DD-RSH-CAM gives CoSrO6Br in P312 (uniaxial strain ε = -1% along [0001]) a computed smallest direct gap of 4.943 eV.
HSE06 gives TiMo3Ru4 in P-6m2 a volume of 14.3 Å³/atom.
GGA-PBEsol predicts that CdLiFrTeSe in C2221 has a volume of 30.9 Å³/atom.
GGA-PBEsol gives Ti3ZrHf2N6 in C2/m (uniaxial strain ε = +0.8% along [100]) a volume of 10.5 Å³/atom.
HSE06 predicts that VNbO5 in P4/nmm (at a pressure of 3 GPa) has a computed smallest direct gap of 3.161 eV.
SevenNet-l3i5 (machine-learned potential) predicts that BaZrSe2 in P63/mmc has a formation energy of -1.40 eV/atom.
BEEF-vdW gives InAu5 in R32 a volume of 19.3 Å³/atom.
GGA-PBEsol predicts that IrAsO4 in I41md has a volume of 10.4 Å³/atom.
r²SCAN+D3(BJ) predicts that Te2Se in R3m (+2.4% biaxial strain parallel to (0001), zero out-of-plane strain) has a mean distance to the nearest neighbour of 2.917 Å, a shortest distance from Te to its first shell of neighbours of 2.863 Å and a longest distance from Te to its first shell of neighbours of 3.025 Å.
r²SCAN+rVV10 gives α-tin in Fd-3m (+2.4% biaxial strain parallel to (001)) a volume of 35.7 Å³/atom. In the lab, unstrained Sn (Fd-3m) shows a volume of 34.19 Å³/atom (diffraction).
HSE06 gives AlZnAgSc in F-43m a formation energy of -0.33 eV/atom.
HSE06 predicts that Hf2RuNi in P4/mmm (on the lattice of Hf2RuRh) has a computed band gap of 0.00 eV.
r²SCAN+SOC gives Sb3Se2 in R-3m a volume of 28.5 Å³/atom.
GGA-PBEsol predicts that Lu2N in P-3m1 has a density of states within about 0.2 eV of the Fermi level of 0.919 states/eV per atom, a mean Fermi velocity of 2.828 10⁵ m/s, a Drude plasma energy (mean over directions) of 3.537 eV, a Drude plasma energy (in the basal plane) of 3.686 eV, a Drude plasma energy (along c) of 3.219 eV and a resistivity times mean free path, ρλ (mean over directions) of 13.21 10⁻¹⁶ Ω m².
GGA-PBEsol gives AlSc2F9 in P-3m1 (-2.4% biaxial strain parallel to (0001), zero out-of-plane strain) a static dielectric constant of 7.6.
GGA-PBEsol gives CdTl4Sb4Se in R3m a lowest optical phonon at the zone centre (negative if imaginary) of 17.61 cm⁻¹.
HSE06 gives L12-ordered AgCu3 (remark: without LO-TO splitting) a highest zone-center phonon frequency of 208 cm-1.
GGA-PBEsol predicts that Zn2MgSrF8 in Cmmm has a bulk modulus of 90 GPa.
rVV10 gives AsN2F5 in Immm a lowest optical phonon at the zone centre (negative if imaginary) of -129.2 cm⁻¹.
r²SCAN predicts that ZnPtSr2 in Amm2 has an electron-phonon coupling constant λ of 0.241 and an electrons' mean free path at 300 K of 10.49 nm.
BEEF-vdW predicts that ZnCaBaCs2Se4 in Cm (+1% biaxial strain parallel to (010)) has a volume of 38.8 Å³/atom.
Stillinger-Weber (force field) gives CdZn3Se3Te in P3m1 (+0.75% uniaxial strain along [11-20]) a volume of 25.3 Å³/atom.
GGA-PBEsol gives Sc3Ca in P-6m2 a lowest optical phonon at the zone centre (negative if imaginary) of 54.57 cm⁻¹.
LDA gives Au2InSb in Pmmm a mean Fermi velocity of 10.56 10⁵ m/s.
SevenNet-l3i5 (machine-learned potential) gives InZnSc2 in P4/mmm ([100]–[001] shear strain: +6.75%) an energy relative to the unstrained cell of 8.245 meV/atom and a shear stress of 1.957 GPa.
r²SCAN predicts that Cs2TlVSe4 in I-42m (-0.75% uniaxial strain along [110]) has an energy relative to the unstrained cell of 0.018 meV/atom and a uniaxial stress, positive in tension of -0.022 GPa.
r²SCAN+D3(BJ) predicts that ordered BCl0.5Br2.5 in Pm has a lowest optical phonon at the zone centre (negative if imaginary) of 30.37 cm⁻¹.
r²SCAN gives Ga6P3As2Sb in P3m1 a volume of 22.4 Å³/atom.
PBEsol+SOC predicts that ordered Hf0.5Zr0.5Mn2 in F-43m (uniaxial strain ε = +1% along [110]) has a density of states within about 0.2 eV of the Fermi level of 1.083 states/eV per atom, a largest spin moment on one atom of 0.876 μB and a largest orbital moment on one atom, in size of 0.011 μB.
GGA-PBEsol gives CdIr7 in Fm-3m a bulk modulus of 334 GPa.
PET-MAD-S 1.6 (machine-learned potential) predicts that Mo4Pt in R-3m has a volume of 15.7 Å³/atom.
HISS+SOC gives YBa in P63/mmc a computed band gap of 0.00 eV.